Simulation summary

| formula | symmetry | system | observed | method | result |
|---|---|---|---|---|---|
| PtPdSi (platinum palladium silicide) | I-4m2 | Ag atom occupying a Pt lattice site, 1 in 8 | - | GGA-PBEsol | lattice constant a 4.042 Å; lattice constant c 5.617 Å; mean distance from the doped site to its 4 nearest neighbours 2.535 Å; change in volume per atom 0.898 % |
| C40 MoSi2 | - | Bi atom occupying a Si lattice site, 1 in 18 | - | r²SCAN | lattice constant a 4.653 Å; lattice constant c 6.656 Å; mean distance from the doped site to its 10 nearest neighbours 2.766 Å; change in volume per atom 4.318 % |
| TiPBr | P3m1 | - | - | r2SCAN+D3(BJ) | lattice constant a 3.534 Å; lattice constant c 6.058 Å; density 4.023 g/cm³; mean distance to the nearest neighbour 2.490 Å; mean spacing of the layers 6.058 Å |
| Na-Sn compound NaSn2 | C2/m | - | a = 13.392, b = 6.854, c = 15.489 Å (150 K, X-ray diffraction, on the paper's own axes) | GGA-PBEsol | lattice constant a 13.40 Å; lattice constant b 6.880 Å; lattice constant c 15.43 Å |
| TiSnTaS6 | P3m1 | - | - | PBE+D3(BJ) | lattice constant a 3.458 Å; lattice constant c 17.13 Å |
| MgZn2O3 (magnesium zinc oxide) | P3m1 | under +0.75% of biaxial strain in the (0001) plane ({111} on the underlying cubic axes) | - | GGA-PBE | lattice constant a 3.295 Å; lattice constant c 7.932 Å |
| brizziite (NaSbO3) | - | - | a = 5.301, c = 15.932 Å (X-ray diffraction), density 4.95 g/cm³ (brizziite, calculated from X-ray cell) | r²SCAN | lattice constant a 5.311 Å; lattice constant c 15.85 Å; density 4.960 g/cm³; mean distance to the nearest neighbour 2.050 Å; mean distance from Sb to its 6 nearest neighbours 2.002 Å |
| θ-Al2O3 | - | - | a = 11.854, b = 2.904, c = 5.622 Å (neutron powder diffraction, on the paper's own axes), density 3.56 g/cm³ (θ, monoclinic) | GGA-PBE | lattice constant a 11.95 Å; lattice constant b 2.945 Å; lattice constant c 5.679 Å; density 3.491 g/cm³; mean distance to the nearest neighbour 1.806 Å; β of the conventional cell 104.0 ° |
| B8N7P | Pm | Si atom occupying a B lattice site (site 6 of 8), 6.25% Si | - | GGA-PBEsol | lattice constant a 4.649 Å; lattice constant b 2.668 Å; lattice constant c 8.885 Å; mean distance from the doped site to its 4 nearest neighbours 1.722 Å; change in volume per atom 3.606 % |
| BiInO3 (bismuth indium oxide) | R32 | Zn atom occupying an In lattice site, 12.5% Zn | - | GGA-PBEsol | lattice constant a 5.764 Å; lattice constant c 15.06 Å; mean distance from the doped site to its 6 nearest neighbours 2.196 Å; change in volume per atom -1.293 % |
| Ag2F (silver fluoride) | P-3m1 | O atom occupying a F lattice site, 1 in 9 | - | LDA | lattice constant a 2.908 Å; lattice constant c 5.581 Å; mean distance from the doped site to its 6 nearest neighbours 2.313 Å; change in volume per atom -0.465 % |
| 3C-GaP | - | As atom occupying a P lattice site, 1 in 16 | - | GGA-PBE | lattice constant a 5.518 Å; mean distance from the doped site to its 4 nearest neighbours 2.456 Å; change in volume per atom 0.823 % |